Computed values

Ba7LaBi2Se4 (P1), middle pair by r2SCAN+SOC → D(E) averaged from about 0.4 eV below to about 0.4 eV above E_F 0.692 states/eV per atom
MnSn2 (I4/mcm) by r2SCAN+rVV10 → D(E) averaged from about 0.4 eV below to about 0.4 eV above E_F 0.595 states/eV per atom, DOS spin polarization near E_F -35.91 %, maximum local spin moment 3.700 Bohr magnetons [experiment: ordered moment = 2.33 μB (for Mn, neutron diffraction)]
TiNbW2N4 (Pmm2) by DFT (PBEsol) → D(E) averaged from about 0.4 eV below to about 0.4 eV above E_F 0.319 states/eV per atom
La2MnRh3Sb4 (C222), Pd substituting for Rh (5-fold site), 1 in 9 by DFT (PBEsol) → D(E) averaged from about 0.4 eV below to about 0.4 eV above E_F 0.572 states/eV per atom, DOS spin polarization near E_F -5.07 %, net spin magnetic moment per cell 10.45 Bohr magnetons, maximum local spin moment 3.422 Bohr magnetons
La5Ag2Sn (I4/mcm), V(La)^0 (14-fold site), 32-atom cell by mBEEF → D(E) averaged from about 0.4 eV below to about 0.4 eV above E_F 1.220 states/eV per atom
Y4LuP5 (I4/m) by TM → D(E) averaged from about 0.4 eV below to about 0.4 eV above E_F 0.112 states/eV per atom
Ta5W2CN6 (P3m1), Nb substituting for Ta (site 3 of 5), 20% Nb by DFT (PBEsol) → D(E) averaged from about 0.4 eV below to about 0.4 eV above E_F 0.304 states/eV per atom
TiTaC (R3m), Zr(Ta) (site 1 of 2), 1 in 8 by r2SCAN+rVV10 → D(E) averaged from about 0.4 eV below to about 0.4 eV above E_F 0.580 states/eV per atom